Simulation summary

| Compound | Symmetry | Case | Method | Remark | Result | measured |
|---|---|---|---|---|---|---|
| In2AlAs2Sb | Imm2 | (010) slab, 8.7 Å film | GGA-PBE | - | electron affinity 3.95 eV | - |
| ordered W0.25Mo0.75S2 | Pmm2 | - | GGA-PBEsol | - | theoretical largest energy gap near the Fermi level 0.715 eV; theoretical ε(lowest unoccupied) − ε(highest occupied) 0.715 eV | - |
| Ir2Se3 | Pbcn | (010) slab, 12.6 Å film | LAK | - | electron affinity 5.03 eV | - |
| A-type Lu2O3 | P-3m1 | (0001) slab, 17.2 Å film | HSE06@PBE | - | theoretical band gap 5.64 eV | bulk Lu2O3 (cubic, Ia-3): band gap 5.8 eV |
| WMo2 | P-3m1 | - | GGA-PBEsol | - | average DOS within approximately ±0.4 eV of the Fermi level 0.574 states/eV per atom | - |
| MnCoSi | Pnma | - | LDA | - | average DOS within approximately ±0.4 eV of the Fermi level 0.920 states/eV per atom; spin polarization near the Fermi level -5.60 %; largest local magnetic moment (spin contribution) 2.410 μB | ordered moment 2.6 μB (TiNiSi type, for Mn) |
| 3R-MoS2 | R3m | 2D form, 4 layers | LDA | - | cleavage energy 0.22 J/m2 | - |
| RuCoIrNiSi8 | P2/m | - | r²SCAN | - | E_form -0.41 eV/atom | - |
| GaAlN2 | P3m1 | (11-20) surface, 6.3 Å film | GGA-PBE | - | mean NN distance 1.853 Å; film thickness (nucleus to nucleus) 4.869 Å; closest atom–atom distance 1.803 Å | - |
| YSc2InN4 | I-4m2 | Zr-on-Y substitution (Zr_Y), 1 in 4 | r²SCAN | - | theoretical ε(lowest unoccupied) − ε(highest occupied) 0.000 eV | - |
| In5GaN6 | Pmm2 | S-on-N substitution (S_N) (site 2 of 4), 1 in 12 | GGA-PBE | - | a-axis lattice constant 3.559 Å; b lattice parameter 10.78 Å; unit cell dimension c 5.024 Å; average distance from the dopant site to its 4 nearest neighbors 2.514 Å; volume change per atom 4.985 % | - |
| hexagonal InN | - | (10-10) slab, 9.2 Å film | GGA-PBEsol | - | theoretical minimum direct band gap 0.340 eV | bulk InN (wurtzite, P63mc): band gap 0.7 eV (298 K, approximate) |
| Ta4WC5 | Immm | - | PET-OMat-S (machine-learned potential) | - | average volume per atom 11.1 Å³ per atom | - |
| HfSnGe2O8 | Cm | - | MACE-MPA-0 (machine-learned potential) | - | average volume per atom 12.5 Å³ per atom | - |
| CoCuSbAs | P3m1 | - | MACE-MPA-0 (machine-learned potential) | - | E_form -0.09 eV/atom | - |
| W2Ti2C3Si | P-3m1 | Nb substituting for W (3-fold site), 25% Nb | GGA-PBE | - | average DOS within approximately ±0.4 eV of the Fermi level 0.386 states/eV per atom | - |
| PdNi2 | P-3m1 | (11-20) slab, 3.9 Å film | SevenNet-l3i5 (machine-learned potential) | - | surface energy per unit area 1.96 J/m2 | - |
| EuGe2-type SrGe2 | - | (11-20) slab, 4.1 Å film | GGA-PBEsol | - | surface energy per unit area 0.72 J/m2 | - |
| TaWN2 | Pmm2 | Ti-on-Ta substitution (Ti_Ta), 1 in 8 | SevenNet-0 (machine-learned potential) | - | substitution energy -1.53 eV | - |
| Al3Ni2 | R-3m | (10-11) slab, 9.5 Å film | EAM (force field) | - | surface energy per unit area 1.55 J/m2 | - |
| zinc blende Si0.5Ge0.5 | F-43m | - | WC | doubtful: it includes the strain energy of another functional's geometry | enthalpy of mixing ΔH_mix with respect to pure Fd-3m silicon and Fd-3m germanium 18.93 meV atom⁻¹ | - |
| VMoN2 | P-3m1 | - | r²SCAN+rVV10 | - | average DOS within approximately ±0.2 eV of the Fermi level 0.478 states/eV per atom; avg. Fermi velocity vF 4.925 10⁵ m/s | - |
| KYF4 | R-3m | - | r²SCAN+SOC | - | average volume per atom 15.8 Å³ per atom | KYF4 (P32): volume 16.39 Å³/atom (293 K, diffraction) |
| Ta3B2 | P4/mbm | neutral B vacancy, 30-atom cell, B-rich | PET-MAD-S 1.6 (machine-learned potential) | - | formation energy E_f 3.07 eV | - |
| Hf2SSe2Te | P3m1 | neutral Te on the S site (Te_S), under +1.2% of biaxial strain in the (0001) plane (on the ordered crystal's own axes), 24-atom cell, from the pure elements | PET-OMat-S (machine-learned potential) | doubtful: it includes the strain energy of another functional's geometry | formation energy E_f 1.36 eV | - |
| In3Ga3Se2Te4 | Cm | 2D form, 1 layer | LDA | - | theoretical band gap 1.20 eV | - |
| HfZrN2 | P4/mmm | - | GGA-PBE | - | min. optical phonon freq. at Γ (imag. as negative) 171.8 1/cm | - |
| Al2Si2O7 | C2/c | - | rigid-ion Morse (force field) | - | average volume per atom 10.3 Å³ per atom | - |
| CoB | Pnma | (010) slab, 6.1 Å film | WC | doubtful | average DOS within approximately ±0.2 eV of the Fermi level 0.367 states/eV per atom | - |
| TaNi3 | Pmmn | - | r²SCAN | - | average DOS within approximately ±0.2 eV of the Fermi level 0.590 states/eV per atom | - |
| ordered Al0.5Ga0.5F3 | P4/mmm | - | PBE+D3(BJ) | - | CBM effective mass 0.55 mₑ | - |
| 2H-WTe2 | P63/mmc | 2D form, 3 layers | vdW-DF-cx | - | electron affinity 3.84 eV | - |